Compound & Space group & expt. & Theory & Result \\
\hline
LaCu5Ga7 & Imm2 & - & r2SCAN meta-GGA & elastic tensor component C11 161 GPa; elastic tensor component C12 71.1 GPa; elastic tensor component C13 63.3 GPa; elastic tensor component C22 179 GPa; elastic tensor component C23 64.9 GPa; elastic tensor component C33 195 GPa \\
Pd3Ge & Immm & - & r2SCAN meta-GGA & elastic tensor component C11 170 GPa; elastic tensor component C12 138 GPa; elastic tensor component C13 168 GPa; elastic tensor component C22 258 GPa; elastic tensor component C23 101 GPa; elastic tensor component C33 205 GPa \\
MgZr4InN2 & P-6m2 & - & r2SCAN meta-GGA & elastic tensor component C11 225 GPa; elastic tensor component C12 50.4 GPa; elastic tensor component C13 84.0 GPa; elastic tensor component C33 192 GPa; elastic tensor component C44 73.5 GPa \\
Hf2Ti3Bi2 & C2/m & - & r2SCAN meta-GGA & elastic tensor component C46 3.6 GPa \\
VNi5Al4 & P4/mmm & - & r2SCAN meta-GGA & elastic tensor component C11 229 GPa; elastic tensor component C12 140 GPa; elastic tensor component C13 167 GPa; elastic tensor component C33 206 GPa; elastic tensor component C44 137 GPa; elastic tensor component C66 126 GPa \\
Pr2Mn3Sb4S12 & P-1 & - & r2SCAN meta-GGA & elastic tensor component C45 -4.2 GPa; elastic tensor component C46 -2.2 GPa; elastic tensor component C56 0.6 GPa \\
Ni2VAl & P4/mmm & - & r2SCAN meta-GGA & elastic tensor component C11 325 GPa; elastic tensor component C12 79.4 GPa; elastic tensor component C13 150 GPa; elastic tensor component C33 264 GPa; elastic tensor component C44 139 GPa; elastic tensor component C66 87.7 GPa \\
BiFe2Si2O9 & P1 & - & r2SCAN+U+rVV10 & elastic tensor component C45 -1.3 GPa; elastic tensor component C46 6.5 GPa; elastic tensor component C56 0.2 GPa \\
Li3VO4·6H2O & R3 & - & r2SCAN meta-GGA & elastic tensor component C15 2.8 GPa \\
Ga2Te5 & Cmc21 & - & r2SCAN+rVV10 & elastic tensor component C11 68.8 GPa; elastic tensor component C12 16.2 GPa; elastic tensor component C13 10.0 GPa; elastic tensor component C22 32.6 GPa; elastic tensor component C23 8.4 GPa; elastic tensor component C33 28.2 GPa \\
AgAu2F8 & P21/c & - & r2SCAN meta-GGA & elastic tensor component C46 2.0 GPa \\
YAB (YAl3(BO3)4) & - & C11 = 404.7 GPa (295 K, ultrasonic pulse-echo), C12 = 211.4 GPa (295 K, ultrasonic pulse-echo), C13 = 97.5 GPa (295 K, ultrasonic pulse-echo), C33 = 270.9 GPa (295 K, ultrasonic pulse-echo), C44 = 74.9 GPa (295 K, ultrasonic pulse-echo) & r2SCAN meta-GGA & elastic tensor component C11 418 GPa; elastic tensor component C12 212 GPa; elastic tensor component C13 98.5 GPa; elastic tensor component C33 275 GPa; elastic tensor component C44 75.4 GPa; elastic tensor component C14 25.1 GPa \\
ZnGa3Al2 & P-1 & - & r2SCAN meta-GGA & elastic tensor component C24 -21.3 GPa; elastic tensor component C25 -0.3 GPa; elastic tensor component C26 1.7 GPa; elastic tensor component C34 -11.5 GPa; elastic tensor component C35 2.2 GPa; elastic tensor component C36 0.0 GPa \\
VRhP & Pnma & - & r2SCAN meta-GGA & elastic tensor component C11 297 GPa; elastic tensor component C12 138 GPa; elastic tensor component C13 127 GPa; elastic tensor component C22 330 GPa; elastic tensor component C23 135 GPa; elastic tensor component C33 396 GPa \\
ScCu2Zn4 & I4/mmm & - & r2SCAN meta-GGA & elastic tensor component C11 181 GPa; elastic tensor component C12 92.4 GPa; elastic tensor component C13 58.0 GPa; elastic tensor component C33 232 GPa; elastic tensor component C44 43.9 GPa; elastic tensor component C66 56.7 GPa \\
Ba8AuGa2 & C2/m & - & r2SCAN meta-GGA & elastic tensor component C11 21.4 GPa; elastic tensor component C12 11.9 GPa; elastic tensor component C13 10.8 GPa; elastic tensor component C22 28.0 GPa; elastic tensor component C23 10.4 GPa; elastic tensor component C33 23.9 GPa \\
Ni3B & I-4 & - & r2SCAN meta-GGA & elastic tensor component C16 20.3 GPa \\
CaGeTe2 & Pm & - & r2SCAN+rVV10 & elastic tensor component C44 10.7 GPa; elastic tensor component C55 10.3 GPa; elastic tensor component C66 33.4 GPa; elastic tensor component C15 1.1 GPa; elastic tensor component C25 0.9 GPa; elastic tensor component C35 -0.5 GPa \\
cubic Cs3Sb & - & - & r2SCAN+rVV10 & elastic tensor component C11 15.3 GPa; elastic tensor component C12 12.4 GPa; elastic tensor component C44 13.0 GPa \\
ordered Ta0.5Nb0.5Ni3 & Pmm2 & - & r2SCAN meta-GGA & elastic tensor component C44 91.7 GPa; elastic tensor component C55 72.4 GPa; elastic tensor component C66 56.0 GPa \\
Co3Mn3Nb2O16 & P1 & - & r2SCAN+U & elastic tensor component C11 257 GPa; elastic tensor component C12 88.8 GPa; elastic tensor component C13 82.7 GPa; elastic tensor component C22 264 GPa; elastic tensor component C23 85.9 GPa; elastic tensor component C33 211 GPa \\
LaCF & C2/m & - & r2SCAN meta-GGA & elastic tensor component C44 49.3 GPa; elastic tensor component C55 44.8 GPa; elastic tensor component C66 36.7 GPa; elastic tensor component C15 -6.8 GPa; elastic tensor component C25 7.8 GPa; elastic tensor component C35 3.6 GPa \\
LiGaW2O8 & P2/c & - & r2SCAN meta-GGA & elastic tensor component C46 -0.1 GPa \\
BaBiO3 & C2/m & - & r2SCAN meta-GGA & elastic tensor component C11 104 GPa; elastic tensor component C12 34.8 GPa; elastic tensor component C13 23.8 GPa; elastic tensor component C22 213 GPa; elastic tensor component C23 52.9 GPa; elastic tensor component C33 109 GPa \\